CdNi6Ta (space group P4/mmm, #123); PBEsol; volume 12.1 Å³ per atom
orthorhombic germanium monosulfide (space group Pnma, #62), [001] axis strained uniaxially by +0.8%; r2SCAN+rVV10; volume 21.2 Å³ per atom [measured: unstrained GeS (Pnma): volume 20.48 Å³/atom (diffraction)]
C2RhY (space group Amm2, #38), [010] axis strained uniaxially by -1%; r2SCAN; volume 13.3 Å³ per atom
CrVW (space group I4mm, #107); SCAN+rVV10; volume 13.2 Å³ per atom
CdSbS2Br (space group C2/m); PET-OMat-S+D3(BJ) (machine-learned potential); volume 24.1 Å³ per atom [measured: volume 24.56 Å³/atom (293 K, diffraction)]
Au2CaScTa (space group I-4m2, #119); HISS; volume 23.1 Å³ per atom
GeO6Sr2Ti (space group Fm-3m, #225); HSE06; volume 11.3 Å³ per atom
AlGa2N2Sb (space group Cm, #8); PBEsol; volume 15.3 Å³ per atom
PdAu2Zn (space group P4mm); r2SCAN; volume 15.8 Å³ per atom
CoCuRhTa (space group F-43m, #216); HISS; volume 13.1 Å³ per atom
Cu2SbSn (space group R-3m, #166); r2SCAN (remark: doubtful: it relaxed to a cell whose proportions differ from the given one's by over 8%); volume 19.6 Å³ per atom
Mg4N6NbTa (space group Cm, #8), 10 GPa; SevenNet-l3i5 (machine-learned potential); volume 11.8 Å³ per atom